Computed values

Ca₂AlSiH₂ (R3m)
functional: anisotropic Eliashberg theory in r2SCAN
r2SCAN superconducting critical temperature from the anisotropic Eliashberg equations: 0.0 K

RbBiTi₂O₆ (Pm)
functional: LDA
crystal density: 6.68 g/cc

Y₂MgGa₂ (P4/mbm)
functional: r²SCAN
cell volume per atom: 23.3 Å3/atom

Pb₂BiNbO₆ (R3)
functional: HSE
formation energy from the elements: -1.65 eV/atom

YCuZnP₂ (P3m1)
functional: r²SCAN
crystal density: 5.25 g/cc
decomposition energy ΔEd (compound minus competing phases): -30 meV atom⁻¹
cohesion energy: 4.17 eV/atom

LaRhH3 (Pm-3m)
functional: r²SCAN
cell volume per atom: 10.9 Å3/atom

TiNb₂Sn (F4̄3m)
functional: r²SCAN
crystal density: 8.02 g/cc
cohesion energy: 5.40 eV/atom

AlGe₂Se (P3̄m1)
functional: r2SCAN+rVV10
formation energy from the elements: -0.42 eV/atom

LaZnSbO (P4/nmm)
functional: r2SCAN+rVV10
crystal density: 6.72 g/cc
decomposition energy ΔEd (compound minus competing phases): -73 meV atom⁻¹
cohesion energy: 4.84 eV/atom

ThGeTe (P4/nmm)
functional: r2SCAN+rVV10
magnetization M: 0.00 μ_B/atom

lithium barium fluoride (Pm3̄m)
functional: HSE
calculated smallest valence-to-conduction band separation at the same k-point: 8.75 eV
experiment: optical gap = 10.08 eV (single crystal, VUV absorption edge)

AgIn₄ (P4/mcc)
functional: r2SCAN+rVV10
magnetization M: 0.00 μ_B/atom